Simulation summary

Tb(NO3)3 in P21/c, no. 14 by r2SCAN+rVV10 (remark: 4f levels left out) => gap slope with pressure -2.3 meV/GPa, calculated gap slope with log volume 0.06 eV, calculated least direct gap slope with log volume 0.06 eV, hydrostatic bulk modulus 25.7 GPa
CuP4Se3Cl in P21/c, no. 14 by r2SCAN+rVV10 => gap slope with pressure -30.8 meV/GPa, calculated gap slope with log volume 0.50 eV, calculated least direct gap slope with log volume 0.51 eV, hydrostatic bulk modulus 16.3 GPa
YFe3(BO3)4 in P3121 by r2SCAN+U => gap slope with pressure 13.3 meV/GPa, calculated gap slope with log volume -2.11 eV, calculated least direct gap slope with log volume -2.11 eV, log moment slope with log volume 0.03, hydrostatic bulk modulus 158 GPa
SrY2S4 in Cmcm, no. 63 by r2SCAN+rVV10 => gap slope with pressure -45.3 meV/GPa, calculated gap slope with log volume 3.14 eV, hydrostatic bulk modulus 69.2 GPa
TeSe2O6 in P21/c, no. 14 by DFT-r2SCAN => gap slope with pressure -85.4 meV/GPa, calculated gap slope with log volume 2.30 eV, calculated least direct gap slope with log volume 0.47 eV, hydrostatic bulk modulus 27.0 GPa
CsTlO2 in R-3m, no. 166 by DFT-r2SCAN => gap slope with pressure 50.7 meV/GPa, calculated gap slope with log volume -4.05 eV, calculated least direct gap slope with log volume -4.39 eV, hydrostatic bulk modulus 79.9 GPa
takedaite (Ca3(BO3)2) by DFT-r2SCAN => gap slope with pressure 72.1 meV/GPa, calculated gap slope with log volume -6.23 eV, calculated least direct gap slope with log volume -6.59 eV, hydrostatic bulk modulus 86.4 GPa
CuSO4·H2O in P-1 by DFT-r2SCAN => gap slope with pressure -50.1 meV/GPa, calculated gap slope with log volume 2.13 eV, calculated least direct gap slope with log volume 2.12 eV, log moment slope with log volume 0.05, hydrostatic bulk modulus 42.4 GPa
Ba2NBr in R-3m, no. 166 by r2SCAN+rVV10 => gap slope with pressure -52.1 meV/GPa, calculated gap slope with log volume 2.31 eV, calculated least direct gap slope with log volume 2.31 eV, hydrostatic bulk modulus 44.4 GPa
Sr2HfSe4 in Pbam, no. 55 by r2SCAN+rVV10 => gap slope with pressure -47.3 meV/GPa, calculated gap slope with log volume 2.40 eV, calculated least direct gap slope with log volume 2.40 eV, hydrostatic bulk modulus 50.6 GPa
CdO in P63/mmc, no. 194 by DFT-r2SCAN => gap slope with pressure 6.6 meV/GPa, calculated gap slope with log volume -0.79 eV, calculated least direct gap slope with log volume -0.84 eV, hydrostatic bulk modulus 120 GPa; vs experimental value: CdO (monteponite, Fm-3m): bulk modulus = 148 GPa (298 K, isothermal, K' fixed at 4)
KN2SO2F5 in P21/m, no. 11 by r2SCAN+rVV10 => gap slope with pressure -26.0 meV/GPa, calculated gap slope with log volume 0.54 eV, calculated least direct gap slope with log volume 0.01 eV, hydrostatic bulk modulus 20.8 GPa
MgZn3F8 in Cm, no. 8 by DFT-r2SCAN => gap slope with pressure 15.4 meV/GPa, calculated gap slope with log volume -1.37 eV, calculated least direct gap slope with log volume -2.48 eV, hydrostatic bulk modulus 88.7 GPa
LaGaSe2 in Pm, no. 6 by r2SCAN+rVV10 => gap slope with pressure -17.7 meV/GPa, calculated gap slope with log volume 1.15 eV, calculated least direct gap slope with log volume 0.51 eV, hydrostatic bulk modulus 64.8 GPa
Ag2ScF5 in Pnma, no. 62 by DFT-r2SCAN => gap slope with pressure -6.2 meV/GPa, calculated gap slope with log volume 0.43 eV, calculated least direct gap slope with log volume 0.43 eV, hydrostatic bulk modulus 69.2 GPa
Ba(OCN)I in Pnma, no. 62 by DFT-r2SCAN => gap slope with pressure -13.3 meV/GPa, calculated gap slope with log volume 0.39 eV, calculated least direct gap slope with log volume 0.37 eV, hydrostatic bulk modulus 29.5 GPa
MnTi2NbO8 in Cmmm, no. 65 by r2SCAN+U => gap slope with pressure -15.4 meV/GPa, calculated gap slope with log volume 3.10 eV, calculated least direct gap slope with log volume 2.81 eV, log moment slope with log volume 0.35, hydrostatic bulk modulus 202 GPa
La4Ti3O12 in R-3, no. 148 by DFT-r2SCAN => gap slope with pressure -1.3 meV/GPa, calculated gap slope with log volume 0.21 eV, calculated least direct gap slope with log volume 0.21 eV, hydrostatic bulk modulus 163 GPa
W3MoTe4Se4 in P3m1, no. 156 by r2SCAN+rVV10 => gap slope with pressure 45.8 meV/GPa, calculated gap slope with log volume -1.69 eV, calculated least direct gap slope with log volume -1.69 eV, hydrostatic bulk modulus 36.9 GPa
Rb2VO(P2O7) in P212121, no. 19 by r2SCAN+U => gap slope with pressure 25.1 meV/GPa, calculated gap slope with log volume -0.81 eV, calculated least direct gap slope with log volume -0.92 eV, log moment slope with log volume 0.05, hydrostatic bulk modulus 32.5 GPa
Mg2CdTeSe2 in Cmc21, no. 36 by r2SCAN+rVV10 => gap slope with pressure 80.3 meV/GPa, calculated gap slope with log volume -3.80 eV, calculated least direct gap slope with log volume -3.80 eV, hydrostatic bulk modulus 47.3 GPa
SrCo(PO4)2 in C2/m, no. 12 by r2SCAN+U => gap slope with pressure -4.2 meV/GPa, calculated gap slope with log volume 0.32 eV, log moment slope with log volume 1.54, hydrostatic bulk modulus 76.3 GPa
SrLa2IrO6 in P21/c, no. 14 by DFT-r2SCAN => gap slope with pressure -0.7 meV/GPa, calculated gap slope with log volume 0.09 eV, calculated least direct gap slope with log volume -0.24 eV, log moment slope with log volume 0.23, hydrostatic bulk modulus 135 GPa
SrYAgTe2Se in Cmcm by r2SCAN+rVV10 => gap slope with pressure -55.3 meV/GPa, calculated gap slope with log volume 2.61 eV, hydrostatic bulk modulus 47.2 GPa
hexagonal NiSe by DFT-r2SCAN => gap slope with pressure -26.8 meV/GPa, calculated gap slope with log volume 2.55 eV, calculated least direct gap slope with log volume 2.54 eV, log moment slope with log volume 0.96, hydrostatic bulk modulus 95.3 GPa
ZnMn2O4 in I41/a, no. 88 by r2SCAN+U => gap slope with pressure 1.9 meV/GPa, calculated gap slope with log volume -0.32 eV, calculated least direct gap slope with log volume -0.20 eV, log moment slope with log volume 0.22, hydrostatic bulk modulus 173 GPa; vs experimental value: ZnMn2O4 (I41/amd): bulk modulus = 197 GPa (powder, high-pressure X-ray diffraction)
C2H10F7N2Ta in C2/c, no. 15 by r2SCAN+rVV10 => gap slope with pressure 45.3 meV/GPa, calculated gap slope with log volume -1.01 eV, calculated least direct gap slope with log volume -0.55 eV, hydrostatic bulk modulus 22.4 GPa
CaGeVO5 in C2/c, no. 15 by r2SCAN+U => gap slope with pressure -15.4 meV/GPa, calculated gap slope with log volume 1.89 eV, calculated least direct gap slope with log volume 1.86 eV, log moment slope with log volume 0.27, hydrostatic bulk modulus 123 GPa
Bi12FeO20 in I222, no. 23 by r2SCAN+U => gap slope with pressure -33.4 meV/GPa, calculated gap slope with log volume 2.02 eV, calculated least direct gap slope with log volume 2.36 eV, log moment slope with log volume 0.03, hydrostatic bulk modulus 60.4 GPa
XeNO3F in P21/c, no. 14 by r2SCAN+rVV10 => gap slope with pressure 24.1 meV/GPa, calculated gap slope with log volume -0.39 eV, calculated least direct gap slope with log volume -0.29 eV, hydrostatic bulk modulus 16.0 GPa
Cd4SiS6 in Cc, no. 9 by DFT-r2SCAN => gap slope with pressure 43.0 meV/GPa, calculated gap slope with log volume -1.81 eV, calculated least direct gap slope with log volume -1.81 eV, hydrostatic bulk modulus 42.0 GPa
SrFeAlO4 in I-4, no. 82 by r2SCAN+U => gap slope with pressure -139 meV/GPa, calculated gap slope with log volume 6.14 eV, calculated least direct gap slope with log volume 6.35 eV, log moment slope with log volume 0.04, hydrostatic bulk modulus 44.1 GPa